According to PET-OMat-S (machine-learned potential), Hf2Mn2N [Cmmm, No. 65] (remark: without LO-TO splitting) has a highest Γ-point phonon frequency of 658 cm⁻¹.

At the HSE06 hybrid DFT level, Ba2CoKN [P4/mmm, No. 123] (remark: without LO-TO splitting) shows a highest Γ-point phonon frequency of 552 cm⁻¹.

According to PET-OMat-S (machine-learned potential), CsRbNiI5 [Imm2, No. 44] (remark: without LO-TO splitting) has a highest Γ-point phonon frequency of 213 cm⁻¹.

At the DFT (PBEsol) level, FePdSe4 [P21/c, No. 14] (remark: without LO-TO splitting) shows a highest Γ-point phonon frequency of 277 cm⁻¹.

According to MACE-MPA-0 (machine-learned potential), Sc4CuSeS2 [P2/m, No. 10] (remark: without LO-TO splitting) has a highest Γ-point phonon frequency of 299 cm⁻¹.

According to DFT (PBEsol), Au7Co [Fm-3m, No. 225] (remark: not the ground state; without LO-TO splitting) has a highest Γ-point phonon frequency of 170 cm⁻¹.

According to r²SCAN+D3(BJ), C3H6N2S [P21/c, No. 14] (P = 2 GPa) (remark: without LO-TO splitting) has a highest Γ-point phonon frequency of 3528 cm⁻¹.

At the PET-OMAD-S (machine-learned potential) level, CaPdMg6 [P4/mmm, No. 123] (remark: without LO-TO splitting) shows a highest Γ-point phonon frequency of 284 cm⁻¹.

According to DFT (PBEsol), UCuSb [P63/mmc, No. 194] (remark: doubtful: this method may have relaxed the cell to another structure than the given one; without LO-TO splitting) has a highest Γ-point phonon frequency of 152 cm⁻¹.

Experiment gives unstrained ScF3 (Pm-3m) a highest zone-centre phonon of 520 cm⁻¹ (powder, infrared absorption band). At the DFT (PBEsol) level, ReO3-type scandium trifluoride (-3% strain along [110], no Poisson relaxation) (remark: without LO-TO splitting) shows a highest Γ-point phonon frequency of 525 cm⁻¹.

According to r2SCAN meta-GGA, UGa2 [P6/mmm, No. 191] (remark: doubtful: the cell's symmetry or starting geometry may have kept it from a lower structure; without LO-TO splitting) has a highest Γ-point phonon frequency of 162 cm⁻¹.

According to DFT (PBEsol), Au2CuSn [Fm-3m, No. 225] (remark: without LO-TO splitting) has a highest Γ-point phonon frequency of 129 cm⁻¹.

Measurements on CO2 (alpha-CO2 (cubic), Pa-3) find a highest zone-centre phonon of 2344 cm⁻¹ (film, 65 K, infrared transmission spectroscopy). According to HSE06+D3, carbon dioxide [P42/mnm, No. 136] (P = 4 GPa) (remark: without LO-TO splitting) has a highest Γ-point phonon frequency of 2443 cm⁻¹.

According to WC, TaCoSi [F-43m, No. 216] (remark: without LO-TO splitting) has a highest Γ-point phonon frequency of 350 cm⁻¹.

At the PET-OMAD-S (machine-learned potential) level, Pb2Mg2SSe3 [P3m1, No. 156] (remark: without LO-TO splitting) shows a highest Γ-point phonon frequency of 305 cm⁻¹.

According to SevenNet-0+D3(BJ) (machine-learned potential), C42F28 [P-1, No. 2] (remark: doubtful: it relaxed to a cell whose proportions differ from the given one's by over 8%; without LO-TO splitting) has a highest Γ-point phonon frequency of 1601 cm⁻¹.

At the DFT (PBEsol) level, SrCuSBr [P4/nmm, No. 129] (remark: without LO-TO splitting) shows a highest Γ-point phonon frequency of 184 cm⁻¹.

At the r²SCAN+D3(BJ) level, C8H6O2 [P21/c, No. 14] (remark: without LO-TO splitting) shows a highest Γ-point phonon frequency of 3280 cm⁻¹.

At the SevenNet-0 (machine-learned potential) level, LaY4AlO9 [Cm, No. 8] (remark: without LO-TO splitting) shows a highest Γ-point phonon frequency of 791 cm⁻¹.

At the PET-OMAD-S (machine-learned potential) level, alpha-magnesium pyrovanadate (-3% [010] uniaxial strain) (remark: without LO-TO splitting) shows a highest Γ-point phonon frequency of 993 cm⁻¹.

According to SevenNet-0 (machine-learned potential), BaMnO2 [P3121, No. 152] (remark: without LO-TO splitting) has a highest Γ-point phonon frequency of 561 cm⁻¹.

According to DFT-LDA, HgZnSSe [R3m, No. 160] (remark: without LO-TO splitting) has a highest Γ-point phonon frequency of 280 cm⁻¹.

At the PET-OMat-S (machine-learned potential) level, Pt2NiCu3 [C2/m, No. 12] (remark: without LO-TO splitting) shows a highest Γ-point phonon frequency of 247 cm⁻¹.

According to SevenNet-l3i5 (machine-learned potential), FeGaAl [P42/mmc, No. 131] (remark: not the ground state; without LO-TO splitting) has a highest Γ-point phonon frequency of 349 cm⁻¹.

At the PET-OMat-S (machine-learned potential) level, Mn6Ga2C [Fm-3m, No. 225] (remark: without LO-TO splitting) shows a highest Γ-point phonon frequency of 627 cm⁻¹.

At the PET-OMat-S (machine-learned potential) level, V3FeAl2C2 [P3m1] (remark: without LO-TO splitting) shows a highest Γ-point phonon frequency of 685 cm⁻¹.

At the PET-OMat-S (machine-learned potential) level, WCo7 [I4/mmm, No. 139] (remark: without LO-TO splitting) shows a highest Γ-point phonon frequency of 239 cm⁻¹.

At the PET-OMAD-S (machine-learned potential) level, AgBGe4N4 [P-43m, No. 215] (remark: without LO-TO splitting) shows a highest Γ-point phonon frequency of 1054 cm⁻¹.

At the MACE-MPA-0 (machine-learned potential) level, potarite (PdHg) [P4/mmm, No. 123] (strained +3% in shear between [100] and [001]) (remark: without LO-TO splitting) shows a highest Γ-point phonon frequency of 145 cm⁻¹.

At the PET-OMat-S (machine-learned potential) level, Ta2Pd4Ag3 [C2/m] (remark: without LO-TO splitting) shows a highest Γ-point phonon frequency of 198 cm⁻¹.

At the MACE-MPA-0 (machine-learned potential) level, Ba2TlPCl2 [P-6m2] (remark: without LO-TO splitting) shows a highest Γ-point phonon frequency of 236 cm⁻¹.

According to SevenNet-l3i5 (machine-learned potential), CsRuO3 [R-3m, No. 166] (remark: without LO-TO splitting) has a highest Γ-point phonon frequency of 592 cm⁻¹.